Computed values

Hf2Nb2TiC5 in I4mm, #107, under an applied pressure of 2 GPa
functional: PET-OMat-S (machine-learned potential)
cell volume per atom: 11.5 Å³/atom

W2MoSi6 in C222, #21
functional: PET-OMAD-S+D3(BJ) (machine-learned potential)
G_VRH: 149.4 GPa
polycrystalline Young's modulus (Hill): 367.7 GPa
ν (Hill average): 0.231
polycrystalline P-wave velocity: 6.863 km s⁻¹
speed of sound (shear waves, polycrystal): 4.061 km s⁻¹
θD from elastic constants: 571.4 K

Ba2ZrTiO6 in Pmm2
functional: hybrid DFT (HSE06)
calculated energy band gap: 3.86 eV
experimental value: Ba2ZrTiO6 (alloy, Pm-3m): band gap = 3.3 eV (diffuse reflectance)

Ta2Cl in C2/m, #12
functional: LAK
average DOS within approximately ±0.2 eV of the Fermi level: 0.654 states/eV per atom
mean carrier speed at the Fermi energy: 4.101 10⁵ m/s

ilmenite-type lithium metaniobate in R-3, #148
functional: DFT-LDA
ΔE relative to R-3c: 17.26 meV per atom

Pb2CuTeO6 in I4/m
functional: DFT (PBEsol)
remark: doubtful: the gap is so narrow that the bands may be inverted
harmonic mean of the directional hole effective masses: 1.123 mₑ

Ta2MoLi in Fm-3m, #225
functional: DFT (PBEsol)
remark: without LO-TO splitting
maximum zone-center phonon frequency (no LO-TO splitting): 460 cm⁻¹

W2MnSi in Fm-3m
functional: DFT (PBEsol)
remark: not the ground state
density: 13.74 g/cm3
average nearest-neighbor distance: 2.606 Å
cell parameter a: 6.018 Å
average distance from the W site to its 8 nearest neighbors: 2.606 Å

CuAu-ordered Ga0.5Al0.5N in P-4m2, #115, -2% (001) biaxial strain
functional: HSE06@PBE
calculated minimum direct band gap: 4.064 eV

La2AuAl3Si3 in Amm2, #38, under an applied pressure of 1 GPa
functional: DFT (PBEsol)
cell volume per atom: 21.1 Å³/atom

ordered AgTa0.5Nb0.5S3 in Pmc2_1, #26
functional: rev-vdW-DF2
cell volume per atom: 22.2 Å³/atom

Si4C in Imma, #74
functional: DFT-LDA
average DOS within approximately ±0.2 eV of the Fermi level: 0.136 states/eV per atom

CoAlO3 in R-3, #148
functional: AM05
remark: doubtful
harmonic mean of the directional hole effective masses: 4.059 mₑ

LiBiTi2O6 in R3, #146
functional: GLLB-SC
electron effective mass: 1.89 mₑ

CdSSe4 in Pmn2_1, #31
functional: DFT-LDA
harmonic mean of the directional hole effective masses: 0.419 mₑ

Na2ZnSnO4 in P-1, #2
functional: PBE+D3(BJ)
remark: doubtful: it includes the strain energy of another functional's geometry
relative energy vs. C2/m ordering: -2.691 meV per atom